Hf4Co7Ge6 (Im-3m), Sb substituting for Co (6-fold site), 1 in 14 by r2SCAN → lattice parameter a 7.902 Å, mean dopant-site bond length (CN = 6) 2.684 Å, relative variation of the volume per atom 4.791 %
Rh6NiAl5 (Cmmm), In substituting for Al (site 1 of 3), 1 in 15 by PBEsol → lattice parameter a 4.217 Å, b lattice parameter 12.64 Å, c-axis length 5.916 Å, mean dopant-site bond length (CN = 8) 2.650 Å, relative variation of the volume per atom 1.420 %
NbS (P3m1), Zn substituting for Nb, 1 in 18 by r2SCAN → lattice parameter a 3.300 Å, c-axis length 3.327 Å, mean dopant-site bond length (CN = 6) 2.539 Å, relative variation of the volume per atom 0.420 %
SrCaGa4 (F-43m) by r2SCAN → lattice parameter a 8.025 Å
Hg5ZnTe6 (P3m1) by r2SCAN → lattice parameter a 4.593 Å, c-axis length 22.56 Å
ZrTiS4 (P2/m) by r2SCAN+D3(BJ) → lattice parameter a 5.752 Å, b lattice parameter 3.543 Å, c-axis length 6.139 Å, density 3.548 g cm⁻³, average distance from each atom to its closest neighbor 2.457 Å, mean S–neighbor distance (3 nearest neighbors) 2.492 Å
MgMoO4 (Cmcm), N_O (3-fold site), 1 out of 24 by HSE06 → lattice parameter a 5.744 Å, b lattice parameter 8.694 Å, c-axis length 6.444 Å, average distance from the dopant site to its nearest neighbor 1.872 Å, relative variation of the volume per atom 0.974 %
K3NaFe2O8 (P-3m1), Mn_Fe, 1 out of 4 by r2SCAN → lattice parameter a 5.771 Å, c-axis length 7.486 Å, mean dopant-site bond length (CN = 4) 1.637 Å, relative variation of the volume per atom 0.046 %
Fe7Al4Ge6 (Im-3m) by PBEsol → lattice parameter a 7.626 Å
ScInN2 (C2/c), Ge_In, 1 out of 8 by r2SCAN → lattice parameter a 11.19 Å, b lattice parameter 6.470 Å, c-axis length 5.592 Å, mean dopant-site bond length (CN = 6) 2.269 Å, relative variation of the volume per atom -0.549 %
BaNb4O6 (Cmmm), Cl_O (4-fold site), 1 out of 18 by r2SCAN → lattice parameter a 6.074 Å, b lattice parameter 6.061 Å, c-axis length 8.099 Å, mean dopant-site bond length (CN = 4) 2.340 Å, relative variation of the volume per atom 3.248 %
MgAgSb (I-4c2) by PBEsol → lattice parameter a 9.145 Å, c-axis length 12.56 Å; vs lab value: a = 9.176, c = 12.696 Å (295 K, powder XRD)
VWSn (I4/mmm), Ta_V, 1 out of 10 by r2SCAN → lattice parameter a 3.192 Å, c-axis length 21.37 Å, mean dopant-site bond length (CN = 13) 2.937 Å, relative variation of the volume per atom 1.140 %
CoPd3Se6 (R-3), Pt substituting for Pd (8-fold site), 1 in 12 by r2SCAN → lattice parameter a 6.367 Å, mean dopant-site bond length (CN = 8) 2.682 Å, relative variation of the volume per atom -0.249 %
CV2 (P-3m1), Cl_C, 1 out of 9 by r2SCAN → lattice parameter a 2.919 Å, c-axis length 4.512 Å, mean dopant-site bond length (CN = 6) 2.189 Å, relative variation of the volume per atom 3.180 %
Ba2LaRuO6 (R-3), V substituting for Ru, 1 in 4 by r2SCAN (remark: not the ground state) → lattice parameter a 6.065 Å, c-axis length 14.65 Å, mean dopant-site bond length (CN = 6) 1.900 Å, relative variation of the volume per atom -0.861 %
Sr3Cu2Fe2As4 (P-3m1) by PBEsol → lattice parameter a 4.081 Å, c-axis length 15.72 Å
TiSi (Cmcm) by r2SCAN → lattice parameter a 3.510 Å, b lattice parameter 9.360 Å, c-axis length 3.592 Å, density 4.275 g cm⁻³, average distance from each atom to its closest neighbor 2.465 Å, minimum nearest-neighbour distance 2.374 Å; vs lab value: TiSi (Pnma): density 4.32 g/cm³ (X-ray)
Fe3GaAl (R-3m), Cd substituting for Al, 25% Cd by PBEsol → lattice parameter a 4.988 Å, c-axis length 18.23 Å, mean dopant-site bond length (CN = 9) 2.737 Å, relative variation of the volume per atom 1.344 %
Sc3BSn (R-3m), Pb_Sn, 1 out of 7 by r2SCAN → lattice parameter a 6.579 Å, c-axis length 8.054 Å, mean dopant-site bond length (CN = 12) 3.300 Å, relative variation of the volume per atom 0.220 %
In2AlBSb4 (Amm2) by r2SCAN → lattice parameter a 4.317 Å, b lattice parameter 8.656 Å, c-axis length 12.48 Å, density 5.373 g cm⁻³, average distance from each atom to its closest neighbor 2.541 Å, average nearest-neighbor distance for antimony atoms 2.465 Å
β-Y2Si2O7 (C2/m), Cu_Si, 1 out of 6 by HSE06 → lattice parameter a 6.904 Å, b lattice parameter 9.025 Å, c-axis length 4.770 Å, mean dopant-site bond length (CN = 4) 1.781 Å, relative variation of the volume per atom 1.536 %
BaSrGa2Al2 (P4mm) by r2SCAN → lattice parameter a 4.445 Å, c-axis length 8.040 Å
Nb3Cu2 (I4/mmm) by r2SCAN → lattice parameter a 3.283 Å, c-axis length 14.52 Å
Ca2RuIr3Si4 (P-4m2), La_Ca, 1 out of 8 by r2SCAN → lattice parameter a 4.160 Å, c-axis length 9.751 Å, mean dopant-site bond length (CN = 18) 3.259 Å, relative variation of the volume per atom 0.657 %
Pt13Ag3 (Amm2), In substituting for Ag (next to 1 Ag and 11 Pt), 1 in 6 by r2SCAN → lattice parameter a 7.950 Å, b lattice parameter 7.962 Å, c-axis length 7.899 Å, mean dopant-site bond length (CN = 12) 2.818 Å, relative variation of the volume per atom 0.403 %
CuPbAsO4 (P-1) by r2SCAN → lattice parameter a 4.866 Å, b lattice parameter 5.845 Å, c-axis length 7.989 Å, density 6.340 g cm⁻³, average distance from each atom to its closest neighbor 1.811 Å, minimum nearest-neighbour distance 1.682 Å
B2 CoAl, Hf_Al, 1 out of 16 by r2SCAN → lattice parameter a 2.847 Å, mean dopant-site bond length (CN = 8) 2.514 Å, relative variation of the volume per atom 2.507 %
MgLa2Zn3In4 (C222), Cd substituting for In (site 2 of 3), 1 in 12 by r2SCAN → lattice parameter a 6.376 Å, b lattice parameter 6.382 Å, c-axis length 11.59 Å, mean dopant-site bond length (CN = 4) 2.730 Å, relative variation of the volume per atom -0.172 %
AgVO3 (P1) by r2SCAN → lattice parameter a 3.553 Å, b lattice parameter 8.012 Å, c-axis length 9.222 Å
K2NiBr5 (P4/mmm) by r2SCAN → lattice parameter a 7.126 Å, c-axis length 5.029 Å
D019 WIr3, Mg_Ir, 1 out of 18 by r2SCAN → lattice parameter a 5.517 Å, c-axis length 4.407 Å, mean dopant-site bond length (CN = 12) 2.753 Å, relative variation of the volume per atom 0.447 %